DFT results

PBEsol predicts that LaY4Cd5 (P4/mmm) (lattice fixed to that of LaY4In5) has a DOS near EF (about ±0.2 eV) of 1.216 states/eV per atom.
r2SCAN+rVV10 gives YNi2Mg3 (P6/mmm) a DOS near EF (about ±0.2 eV) of 0.597 states/eV per atom.
LDA gives Y4SnTe4 (C2/m) (+1.5% biaxial strain in the (100) plane) a DOS near EF (about ±0.2 eV) of 0.120 states/eV per atom.
PBEsol gives NaBe4Bi3 (R-3m) a DOS near EF (about ±0.2 eV) of 0.147 states/eV per atom.
OFR2 predicts that RuPt3 (Pm-3m) has a DOS near EF (about ±0.2 eV) of 1.492 states/eV per atom and an avg. Fermi velocity vF of 3.376 10⁵ m/s.
PBEsol gives HfIrNiSi2 (Cccm) (lattice fixed to that of HfCoNiSi2) a DOS near EF (about ±0.2 eV) of 0.362 states/eV per atom.
r2SCAN gives NbPd2 (Immm) (uniaxial [100] strain of +3%) a DOS near EF (about ±0.2 eV) of 0.590 states/eV per atom, an avg. Fermi velocity vF of 5.185 10⁵ m/s, a total energy per atom referenced to zero strain of 6.007 meV/atom and a uniaxial stress (tension positive) of 3.712 GPa.
optB88-vdW predicts that Mn5Ni (Amm2) (uniaxial [010] strain of +2%) has a DOS near EF (about ±0.2 eV) of 1.350 states/eV per atom.
PBEsol predicts that Ti2AuAg (Pmma) (on the lattice of Zr2AuAg) has a DOS near EF (about ±0.2 eV) of 0.700 states/eV per atom.
PBEsol predicts that Nb5Au3 (P4/mmm) has a DOS near EF (about ±0.2 eV) of 0.730 states/eV per atom, an elastic modulus C11 of 281.5 GPa, an elastic modulus C12 of 131.0 GPa, an elastic modulus C13 of 166.0 GPa, an elastic modulus C33 of 295.4 GPa and an elastic modulus C44 of 86.97 GPa.
LDA gives Hf2Zr2CN3 (P3m1) (under 1.5 GPa pressure) a DOS near EF (about ±0.2 eV) of 0.261 states/eV per atom.
r2SCAN predicts that TaCo2Al (Fm-3m) has a DOS near EF (about ±0.2 eV) of 0.202 states/eV per atom, an avg. Fermi velocity vF of 4.858 10⁵ m/s, a spin polarization P close to the Fermi level of 100 % and a maximum site-projected spin moment of 1.165 Bohr magnetons. In the lab, it shows an ordered moment of 0.75 μB (for Co).
PBEsol predicts that NiNa2CuO4 (P2/m) (remark: doubtful: two programs disagree under PBEsol) has a DOS near EF (about ±0.2 eV) of 0.508 states/eV per atom, a spin polarization P close to the Fermi level of -1.12 % and a maximum site-projected spin moment of 0.739 Bohr magnetons.
r2SCAN predicts that Co2NiCu3Sn2 (Pm) (uniaxial [001] strain of -0.5%) has a DOS near EF (about ±0.2 eV) of 0.542 states/eV per atom, a spin polarization P close to the Fermi level of -29.15 % and a maximum site-projected spin moment of 1.595 Bohr magnetons.
PBEsol gives Zr3NbAl2N2 (P3m1) a DOS near EF (about ±0.2 eV) of 0.468 states/eV per atom.
PBEsol predicts that La2Cu2AlInGa4 (Pmm2) (biaxially strained by +0.75% in the (100) plane) has a DOS near EF (about ±0.2 eV) of 0.280 states/eV per atom, a total energy per atom referenced to zero strain of 1.145 meV/atom and an average in-plane normal stress (+ tensile, − compressive) of 1.280 GPa.